## Cd<sub>4</sub>Zn<sub>3</sub>S<sub>5</sub>Te<sub>2</sub> (space group R3m), -1% biaxial strain parallel to (0001)
r2SCAN results
minimum optical phonon frequency ω<sub>min</sub> at the Γ point (imaginary modes negative): 16.88 1/cm

## InAlB2Sb2P2 (space group Pmm2)
PET-MAD-S 1.6 (machine-learned potential) results
highest Γ-point phonon frequency of the simulation cell: 647.2 1/cm

## BiGaS<sub>3</sub> (space group P2<sub>1</sub>/m)
PET-OMAD-S (machine-learned potential) results
volume: 25.2 Å3/atom

## KInSiGeO<sub>6</sub> (space group C2)
r2SCAN results
density: 4.523 g/cm³
mean NN distance: 1.813 Å
lattice parameter a: 10.16 Å
lattice parameter b: 9.480 Å
lattice parameter c: 5.521 Å
interaxial angle β in the conventional cell: 104.5 degrees

## ZrSe5 (space group Cmcm), -1.6% uniaxial strain along [001]
r²SCAN+D3(BJ) results
lattice parameter a: 3.717 Å
lattice parameter b: 13.81 Å
lattice parameter c: 12.15 Å
density: 5.179 g/cm³
mean NN distance: 2.544 Å
shortest Zr nearest-neighbour distance: 2.730 Å

## Y<sub>6</sub>WO<sub>12</sub> (space group R-3)
WC results
remark: doubtful: it includes the strain energy of another functional's geometry
heat of formation: -3.54 eV per atom
expt.: formation enthalpy = -6694 kJ/mol

## Ga3Al2P3Sb2 (space group Imm2), -2% biaxial strain in the (001) plane
r²SCAN+D3(BJ) results
volume: 22.6 Å3/atom

## L12 HfPt<sub>3</sub> (space group Pm-3m)
BEEF-vdW results
density of electronic states g(E) within roughly 0.2 eV on either side of the Fermi level: 0.076 states/eV per atom

## Sr<sub>2</sub>Au<sub>2</sub>AsPO<sub>8</sub> (space group Amm2)
r²SCAN+D3(BJ) results
hole eff. mass (directional harmonic avg.): 1.217 m_0

## TiSiO4 (space group I-4)
PBE0 results
theoretical minimum vertical band gap: 6.945 eV

## lonsdaleite Si, +2% biaxial (11-20) strain at constant perpendicular cell length
SCC-DFTB (tight binding) results
minimum optical phonon frequency ω<sub>min</sub> at the Γ point (imaginary modes negative): 129.9 1/cm

## TeSe2 (space group C2/m), -1% uniaxial strain along [001]
optPBE-vdW results
minimum optical phonon frequency ω<sub>min</sub> at the Γ point (imaginary modes negative): -69.18 1/cm

## Al<sub>5</sub>As<sub>2</sub>Sb<sub>3</sub> (space group I-4m2)
HISS+SOC results
theoretical minimum vertical band gap: 1.723 eV

## SrNbNO<sub>2</sub> (space group P4mm)
r2SCAN results
lattice parameter a: 3.934 Å
lattice parameter c: 4.537 Å
density: 5.357 g/cm³
mean NN distance: 2.050 Å
shortest N nearest-neighbour distance: 1.800 Å
longest N–neighbour distance in the first coordination sphere: 1.800 Å

## anatase TiO2 (space group I41/amd), +3% shear strain between [001] and [100]
r2SCAN results
theoretical minimum vertical band gap: 2.868 eV
expt.: unstrained TiO2 (anatase, I41/amd): smallest direct gap = 3.5 eV

## RbHS (space group Cmc21), at 3 GPa
PBEsol results
theoretical minimum vertical band gap: 3.795 eV

## MgCdZnO<sub>3</sub> (space group P-3m1), ε = -3% along [0001], all other strain components zero
HSE06 results
theoretical minimum vertical band gap: 2.897 eV

## PtSSe (space group R-3m)
optB88-vdW results
theoretical minimum vertical band gap: 0.764 eV

## Sr<sub>4</sub>Zn (space group Pm-3m), using the Sr<sub>4</sub>Ag cell parameters
r2SCAN results
minimum optical phonon frequency ω<sub>min</sub> at the Γ point (imaginary modes negative): 38.33 1/cm
dimensionless electron–phonon coupling λ<sub>el</sub>-ph: 0.447
electron mean free path λ (300 K): 4.505 nm

## ZrWN<sub>2</sub> (space group P-6)
WC results
density of electronic states g(E) within roughly 0.4 eV on either side of the Fermi level: 0.173 states/eV per atom

## rhombohedral AlF<sub>3</sub>
PET-MAD-S 1.6 (machine-learned potential) results
volume: 10.7 Å3/atom
expt.: volume = 10.92 Å³/atom (diffraction)

## Mg<sub>2</sub>Pb<sub>2</sub>SeTe<sub>3</sub> (space group P-4m2)
PBEsol results
hole eff. mass (directional harmonic avg.): 0.900 m_0

## Sn3Ge2Se10 (space group P-3m1)
rVV10 results
density of electronic states g(E) within roughly 0.4 eV on either side of the Fermi level: 0.350 states/eV per atom

## TlSbF<sub>4</sub> (space group C2), -2% biaxial strain parallel to (001)
r2SCAN results
minimum optical phonon frequency ω<sub>min</sub> at the Γ point (imaginary modes negative): 44.14 1/cm